crystal  space group  method  electronic part of the relative permittivity at the r²SCAN level  measured
cadmium iodide (Cd3I5)  P-3m1  r²SCAN  4.91  -
BaCd4Al12Se9S12  Cmm2  r²SCAN  5.46  -
MgHfGe3O9  R-3  r²SCAN  3.85  -
aluminum phosphide (AlP)  P6_3  r²SCAN  7.19  AlP (F-43m): electronic permittivity 7.54
lithium protactinium oxide (LiPa3O8)  I4/mmm  r²SCAN  5.40  -
lithium strontium bismuth telluride (LiSr4BiTe3)  Pbcm  r²SCAN  6.32  -
SrAgSeF  P4/nmm  r²SCAN  5.12  -
luzonite-type InGa3P4  P-43m  r²SCAN  9.49  -
BeSiAs2  P-4m2  r²SCAN  9.82  -
BeGeAs2  I-42d  r²SCAN  11.08  -
Y12O12(CN2)4TeSe  P-3m1  r²SCAN  4.36  -
zinc beryllium oxide (ZnBe3O4)  I-42m  r²SCAN  3.25  -
SrLaAlTiO6  R3  r²SCAN  4.76  -
barium silver phosphide (Ba2AgP)  R-3m  r²SCAN  9.08  -
potassium yttrium niobium chloride (KYNb2Cl12)  P4/mcc  r²SCAN  3.62  -
lithium lead gallium fluoride (LiPbGaF6)  P-31c  r²SCAN  2.48  -
Mo2Sb2O11  R32  r²SCAN  3.69  -
silver copper tantalum telluride (AgCu2TaTe4)  P-42m  r²SCAN  7.69  -
rubidium silver tantalum selenide (RbAg2TaSe4)  I222  r²SCAN  6.78  -
BaAl2As2  P21/c  r²SCAN  9.95  -
CaY2Te4  R-3m  r²SCAN  7.35  -
lutetium magnesium aluminum oxide (Lu4MgAl6O16)  C2/m  r²SCAN  3.19  -
cristobalite-type PON  I2_12_12_1  r²SCAN  3.04  -
BaSi(BO3)2  R-3c  r²SCAN  3.00  -
Bi2Zn13SnO8F24  P2/m  r²SCAN  3.88  -
elpasolite Cs2NaLuCl6  -  r²SCAN  2.73  -
BeGa2GeN4  Pmn2_1  r²SCAN  5.15  -
LiTlCu2Cd2In2S8  Pmm2  r²SCAN  8.88  -
CuAl3PN5  P2_1  r²SCAN  4.90  -
C2O5F2  P41212  r²SCAN  2.17  -
TeClF5  P1  r²SCAN  2.18  -
MgZnSi2P4  I-4  r²SCAN  8.63  -